First-principles data

r2SCAN+SOC predicts that CoNiS₂ [#115] has a density of states within about 0.4 eV of the Fermi energy of 0.699 states/eV per atom, a largest atomic spin magnetic moment of 1.923 μB and a max. abs. orbital moment on a single atom of 0.038 μB.

SG4 predicts that SnAu [#139] has a density of states within about 0.4 eV of the Fermi energy of 0.450 states/eV per atom.

LDA predicts that BiAl₂AsTe₄ [#10] has a density of states within about 0.4 eV of the Fermi energy of 0.476 states/eV per atom.

PBEsol predicts that BaMgAl2Ga [F222] (remark: doubtful: it relaxed to a cell whose proportions differ from the given one's by over 8%) has a density of states within about 0.4 eV of the Fermi energy of 0.368 states/eV per atom, a largest normal-mode wavenumber at the simulation cell's Brillouin-zone center of 333.9 cm-1 and a formation energy referenced to the I-4m2 phases of BaMgGa₃ and BaMgAl₃ of 28.50 meV/atom.

PBEsol gives CuRuAlCo [#139] a density of states within about 0.4 eV of the Fermi energy of 0.946 states/eV per atom, a spin polarization near the Fermi level of -25.27 %, a modulus of rigidity (Hill average) of 68.96 GPa, an E_VRH of 185.1 GPa, a largest normal-mode wavenumber at the simulation cell's Brillouin-zone center of 340.1 cm-1 and a largest atomic spin magnetic moment of 1.171 μB.

HISS gives HgCd₃Sb₄As₄ [#160] a density of states within about 0.4 eV of the Fermi energy of 0.327 states/eV per atom.

rev-vdW-DF2 predicts that Zr₂CN [#156] has a density of states within about 0.4 eV of the Fermi energy of 0.255 states/eV per atom.

HISS+SOC gives HfV2C2 [Immm] a density of states within about 0.4 eV of the Fermi energy of 0.250 states/eV per atom.

HISS predicts that Ni₁₀PtFe [#12] (-1.6% uniaxial strain parallel to [010]) has a density of states within about 0.4 eV of the Fermi energy of 0.184 states/eV per atom, a spin polarization near the Fermi level of 5.27 %, a largest atomic spin magnetic moment of 3.490 μB, an E_strain of 1.079 meV/atom and a longitudinal stress in uniaxial tension (+) or compression (−) of -2.032 GPa.

HSE06 gives CuMn₃N [#115] a density of states within about 0.4 eV of the Fermi energy of 0.314 states/eV per atom and a largest atomic spin magnetic moment of 3.837 μB. Experimentally, CuMn3N (tetragonal, P4/mmm) has an ordered moment of 1.12 μB (for Mn, Mn III site, approximate).

HISS predicts that Nb₃TiS₈ [#12] has a density of states within about 0.4 eV of the Fermi energy of 0.358 states/eV per atom.

LDA gives Rh₆AlHf₂Sc₃ [#71] a density of states within about 0.4 eV of the Fermi energy of 0.604 states/eV per atom.

MVS predicts that 4Hb-TaS₂ has a density of states within about 0.4 eV of the Fermi energy of 0.502 states/eV per atom.

PBEsol predicts that MgZnZr6O2 [Fm-3m] has a density of states within about 0.4 eV of the Fermi energy of 0.921 states/eV per atom, a modulus of rigidity (Hill average) of 22.85 GPa, an E_VRH of 64.90 GPa, a largest normal-mode wavenumber at the simulation cell's Brillouin-zone center of 509.2 cm-1, a Poisson's ratio from the Hill-averaged bulk and shear moduli of 0.420 and a polycrystalline longitudinal elastic wave velocity vl of 5.080 km/s.

r2SCAN gives Pd3In [Immm] a density of states within about 0.4 eV of the Fermi energy of 0.473 states/eV per atom.

r2SCAN gives MoZr3Nb2N6 [P-6m2] (on the lattice of HfZr3Nb2N6) a density of states within about 0.4 eV of the Fermi energy of 0.476 states/eV per atom.

HSE06 predicts that Zr₃C₂As [#194] has a density of states within about 0.4 eV of the Fermi energy of 0.263 states/eV per atom.

MGGAC predicts that Cd₇STe₆ [#166] (remark: doubtful) has a density of states within about 0.4 eV of the Fermi energy of 0.251 states/eV per atom.

AM05 predicts that Sr2NiZnN [P4/mmm] has a density of states within about 0.4 eV of the Fermi energy of 0.689 states/eV per atom.

LDA gives WSTe [#216] (keeping the SnSTe lattice) a density of states within about 0.4 eV of the Fermi energy of 0.847 states/eV per atom.

HISS gives BiLa₆O₁₂ [#148] a density of states within about 0.4 eV of the Fermi energy of 0.646 states/eV per atom.

PBEsol gives MoNb₃W₄ [#8] a density of states within about 0.4 eV of the Fermi energy of 0.530 states/eV per atom, a modulus of rigidity (Hill average) of 110.3 GPa, an E_VRH of 290.4 GPa, a largest normal-mode wavenumber at the simulation cell's Brillouin-zone center of 281.1 cm-1, a formation energy referenced to the P21/m phases of WMo and WNb of -29.73 meV/atom and a Poisson's ratio from the Hill-averaged bulk and shear moduli of 0.316.

HSE06 predicts that AlHfSc₂C [#123] has a density of states within about 0.4 eV of the Fermi energy of 0.320 states/eV per atom and a largest normal-mode wavenumber at the simulation cell's Brillouin-zone center of 586.9 cm-1.

HSE06 predicts that Pt₂MnTa [#69] has a density of states within about 0.4 eV of the Fermi energy of 0.400 states/eV per atom, a spin polarization near the Fermi level of -43.46 % and a largest atomic spin magnetic moment of 4.102 μB.

r2SCAN predicts that antiperovskite Mn3SnN [Pm-3m] has a density of states within about 0.4 eV of the Fermi energy of 0.698 states/eV per atom, a spin polarization near the Fermi level of -56.68 % and a largest atomic spin magnetic moment of 3.321 μB. In the lab, Mn3SnN (Pm-3m) shows an ordered moment of 2.5 μB (powder, for Mn, 250 K, neutron diffraction).

r2SCAN+D3(BJ) predicts that ZrTa₂Si₃C₆ [#156] has a density of states within about 0.4 eV of the Fermi energy of 0.295 states/eV per atom.

vdW-DF3-opt1 predicts that InGa₅P₃Bi₃ [#156] has a density of states within about 0.4 eV of the Fermi energy of 0.193 states/eV per atom.

r2SCAN+rVV10 predicts that MnB2 [Cmmm] (remark: not the ground state) has a density of states within about 0.4 eV of the Fermi energy of 0.419 states/eV per atom, a spin polarization near the Fermi level of 28.47 % and a largest atomic spin magnetic moment of 2.695 μB. When MnB2 (P6/mmm) is measured, the ordered moment is 2.6 μB (for Mn, 77 K).

PBEsol gives Pt₄Mo [#87] a density of states within about 0.4 eV of the Fermi energy of 0.892 states/eV per atom.

rev-vdW-DF2 gives Al₂GaPd₂ [#12] a density of states within about 0.4 eV of the Fermi energy of 0.243 states/eV per atom.

PBEsol predicts that La2W4SiGe3C2 [I4mm] (+1.6% uniaxial strain along [110]) has a density of states within about 0.4 eV of the Fermi energy of 0.453 states/eV per atom, an E_strain of 4.877 meV/atom and a longitudinal stress in uniaxial tension (+) or compression (−) of 5.882 GPa.

PBEsol gives SnFe₂Si [#71] a density of states within about 0.4 eV of the Fermi energy of 0.724 states/eV per atom and a largest normal-mode wavenumber at the simulation cell's Brillouin-zone center of 287.8 cm-1.